Simulation summary

compound, space group, system, observed, method, remark, result
Na2H4AlO4Cl, "P4/nmm, No. 129", -, -, EV93, -, mean electronic relative permittivity 2.270; long-wavelength refractive index (mean over directions) 1.507; birefringence (extraordinary less ordinary index) -0.010
Cd3MgSeTe3, "P3m1, No. 156", -2.4% (0001) biaxial strain, -, HSEsol, -, calculated smallest direct gap 1.232 eV; median energy of the optical transitions 5.346 eV
VNbHf2O8F2, "Cm, No. 8", -, -, PET-OMAD-S (machine-learned potential), without LO-TO splitting, highest zone-center phonon 987 cm-1
Ru2SrBaO6, "P6_3/mmc, No. 194", at p = 4 GPa, -, DFT (PBEsol), -, density of states within about 0.4 eV of the Fermi level 0.581 states/eV per atom
In4V, "Im-3m, No. 229", -, -, r2SCAN+SOC, -, calculated band gap 0.00 eV
PtSnNbS6, "R3, No. 146", -, -, BEEF-vdW, -, density of states within about 0.2 eV of the Fermi level 0.421 states/eV per atom
TiGe2SiO8, "Cmmm, No. 65", -, -, r2SCAN meta-GGA, -, electron effective mass 1.44 m_e
LiOsBi2O6, R3, -, -, DFT (PBEsol), -, volume 12.6 Å³/atom
Al2In2STe3, "P3m1, No. 156", -1% (0001) biaxial strain, -, r2SCAN+D3(BJ), -, volume 30.7 Å³/atom
In3Ag2Ni, "P3m1, No. 156", -, -, SevenNet-l3i5 (machine-learned potential), -, lowest optical phonon at the zone centre (negative if imaginary) 16.21 cm⁻¹
NiZrGe2, "P4/nmm, No. 129", -, -, r2SCAN meta-GGA, -, formation energy -0.60 eV/atom
CaAuCd3, I4mm, -, -, MACE-MPA-0 (machine-learned potential), -, elastic constant C11 38.24 GPa; elastic constant C12 42.77 GPa; elastic constant C13 31.00 GPa; elastic constant C33 68.36 GPa; elastic constant C44 17.94 GPa
Zr5MoN5, "C2/m, No. 12", with the lattice vectors of HfZr5N5, -, r2SCAN meta-GGA, -, mean distance to the nearest neighbour 2.240 Å; mean distance from the Mo site to its 6 nearest neighbours 2.309 Å
Pb3MgS4, "C2/m, No. 12", -1% (001) biaxial strain, -, TPSSh, -, calculated band gap 1.06 eV
CoNi4Sc, "F-43m, No. 216", -, -, DFT (PBEsol), -, density 7.801 g/cm³; mean distance to the nearest neighbour 2.462 Å; lattice constant a 6.607 Å; mean distance from the Co site to its 16 nearest neighbours 2.768 Å
ordered In0.5Al0.5Cl3, "C2, No. 5", -, -, r2SCAN+D3(BJ), -, calculated smallest direct gap 4.519 eV
ZrCo2Si2, "I4/mmm, No. 139", "uniaxial strain ∥ [100]: -3%, transverse dimensions constant", -, r2SCAN meta-GGA, -, mean distance to the nearest neighbour 2.325 Å; shortest distance from Co to its first shell of neighbours 2.196 Å; longest distance from Co to its first shell of neighbours 2.218 Å
SnMn3, "P6_3/mmc, No. 194", strained +1.2% in shear between [0001] and [1-100], -, HSE06 hybrid DFT, -, magnetic moment 2.64 μB/atom
Ge9Sn, I-4, -, -, HSE06 hybrid DFT, -, density 5.346 g/cm³; mean distance to the nearest neighbour 2.479 Å; lattice constant a 9.119 Å; lattice constant c 5.770 Å; mean distance from the Sn site to its 4 nearest neighbours 2.623 Å
ZnN4H8Cl2, "C2/m, No. 12", -, -, LAK, doubtful: it includes the strain energy of another functional's geometry, formation energy -0.51 eV/atom
Ni6Ti7, "R-3m, No. 166", "(0001) plane strained biaxially by +1.5%, remaining dimensions unchanged", -, BEEF-vdW, -, density of states within about 0.4 eV of the Fermi level 1.298 states/eV per atom
Ag5ZrMg4, "P4/mmm, No. 123", -, -, DFT (PBEsol), -, density of states within about 0.2 eV of the Fermi level 0.472 states/eV per atom
Pt3Au2Ga2, R-3m, -, -, DFT (PBEsol), -, density of states within about 0.2 eV of the Fermi level 0.412 states/eV per atom; shear modulus (Hill average) 28.11 GPa; Young's modulus (Hill average) 79.95 GPa; Poisson's ratio (Hill average) 0.422; longitudinal speed of sound in a polycrystal 3.568 km/s; transverse speed of sound in a polycrystal 1.310 km/s
BiInF6, R-3, -, -, GAM, doubtful: it relaxed to a cell whose proportions differ from the given one's by over 8%, formation energy -2.64 eV/atom
Ag3Pd3InSb, Imm2, -, -, DFT (PBEsol), -, density of states within about 0.2 eV of the Fermi level 0.383 states/eV per atom
MoN (molybdenum mononitride), "P6_3/mmc, No. 194", "uniaxial strain ∥ [1-100]: +2.4%, transverse dimensions constant", "unstrained MoN (P63mc): band gap 0 eV (a metal, no gap)", HSE06 hybrid DFT, -, calculated band gap 0.00 eV
Al4InAs4Sb, "I-4m2, No. 119", +2.4% (001) biaxial strain, -, r2SCAN meta-GGA, -, electron effective mass 0.13 m_e
UPSe, "P4/nmm, No. 129", "uniaxial strain ∥ [001]: +2.4%, transverse dimensions constant", "unstrained UPSe (ZrSiS type, P4/nmm): ordered moment 1.4 μB (for U)", PBEsol+SOC, -, "density of states within about 0.2 eV of the Fermi level 1.628 states/eV per atom; largest spin moment on one atom 1.564 μB; largest orbital moment on one atom, in size 2.120 μB"
InGaSSe, R3m, +1.6% biaxial strain in the (0001) plane, -, evGW@r2SCAN, -, calculated smallest direct gap 1.552 eV
Au5PtPdFe, "Pmm2, No. 25", -, -, r2SCAN meta-GGA, not the ground state, density of states within about 0.2 eV of the Fermi level 0.486 states/eV per atom; spin polarisation near the Fermi level -35.63 %; largest spin moment on one atom 3.474 μB
ZrV2WN2, Pmma, -, -, r2SCAN meta-GGA, -, density of states within about 0.4 eV of the Fermi level 0.479 states/eV per atom; energy relative to the P4mm order -53.00 meV/atom
α-Cr2Zr, -, -1.5% (111) biaxial strain, "unstrained Cr2Zr (C15 Cu2Mg type, Fd-3m): a = 7.207 Å (high-temperature phase); unstrained Cr2Zr (phase not stated): density 6.8 g/cm³", r2SCAN meta-GGA, -, lattice constant a 7.063 Å; density 7.365 g/cm³; mean distance to the nearest neighbour 2.622 Å; shortest distance from Zr to its first shell of neighbours 2.900 Å; longest distance from Zr to its first shell of neighbours 3.113 Å; strain normal to the (111) plane 1.704 %